Computed values

Task: estimate the RPBE result for a slab model of the (001) surface of Co (approximately 12 Å thick).
Answer: workfunction 3.68 eV

Q: What does LDA give for a 2D form of C in R-3m (3 monolayers)?
A: The workfunction is 4.70 eV.
When C (graphene monolayer, P63/mmc) is measured, the work function is 4.4 eV (monolayer, UPS).

Q: What does PBE give for a calcium atom occupying an indium lattice site (CaIn) in a sheet of Bi1 In1 Se3 (-0.8% in-plane biaxial strain, 1 in 7 substituted) (remark: doubtful)?
A: The workfunction is 6.26 eV.

Q: What does PBEsol give for the (110) surface of Na3Bi in Fm-3m (16.1 Å film)?
A: The workfunction is 3.33 eV.

Q: What does r2SCAN give for the (010) facet of ordered Zr0.5Ti0.5C in Pmmn (slab thickness = 6.8 Å)?
A: The workfunction is 4.04 eV.

Q: What does LDA give for the (001) facet of NaCl-type ScS (slab thickness = 12.9 Å)?
A: The workfunction is 3.06 eV.

Task: estimate the PBE result for the (100) facet of N5 Nb1 Ti2 Zr2 in C2/m (slab thickness = 18.2 Å).
Answer: workfunction 4.11 eV

Q: What does r2SCAN give for a (001) film of MnB (about 8 Å thick, with Fe for the outermost Mn) (remark: doubtful)?
A: The workfunction is 4.68 eV.

Task: estimate the PBE result for the (010) facet of N2 Sr1 V1 in P21/c (slab thickness = 11.0 Å).
Answer: workfunction 2.79 eV

Task: estimate the HSE06 result for a slab model of the (10-11) surface of O1 Ti2 (around 11 angstroms thick, outermost titanium swapped out for silver).
Answer: workfunction 4.35 eV

Q: What does PBE give for the (100) surface of Ag2CuSn in Pmn21 (9.2 Å film)?
A: The workfunction is 4.38 eV.

Q: What does PBEsol give for the (111) facet of Cd3 Nb1 in Pm-3m (slab thickness = 7.3 Å)?
A: The workfunction is 4.18 eV.

Task: estimate the r2SCAN result for the (010) facet of Ag2 Ni3 Sn2 in Cm (slab thickness = 10.0 Å).
Answer: workfunction 4.50 eV

Q: What does PBEsol give for the (11-20) facet of 2H-AgCoO2 (slab thickness = 5.7 Å)?
A: The workfunction is 4.47 eV.

Task: estimate the PBEsol result for a slab model of the (110) surface of Mo1 Ni1 (roughly 11 Å in thickness, corresponding to a {100} face of the cubic parent).
Answer: workfunction 4.37 eV

Q: What does PBE give for the (0001) surface of Pt2Ga3 in P-3m1 (15.6 Å film)?
A: The workfunction is 4.33 eV.

Task: estimate the LDA result for a 2D form of 2H-VS2 (3 monolayers).
Answer: workfunction 6.16 eV

Task: estimate the PBEsol result for a slab model of the (10-10) surface of C1 Ta2 (around 8 angstroms thick, outermost tantalum swapped out for niobium).
Answer: workfunction 3.35 eV

Q: What does PBE give for Fe substituting for Ti in a sheet of TiCl3 (1 in 8)?
A: The workfunction is 5.37 eV.

Q: What does LDA give for the (001) surface of BaSi in Cmcm (22.5 Å film)?
A: The workfunction is 2.17 eV.

Q: What does RPBE give for the (110) facet of Cu2 Pt1 in Immm (slab thickness = 10.9 Å)?
A: The workfunction is 4.94 eV.

Task: estimate the PBEsol result for a slab model of the (110) surface of Hf1 Ru1 (approximately 9 Å thick).
Answer: workfunction 4.48 eV

Task: estimate the PBE result for the (110) surface of ScNbSi4 in F222 (6.4 Å film).
Answer: workfunction 4.08 eV

Task: estimate the PBEsol result for a tantalum atom occupying a germanium lattice site (TaGe) (next to 2 S and 4 Se) in a sheet of Ge1 S1 Se1 (1-in-16 replacement).
Answer: workfunction 5.72 eV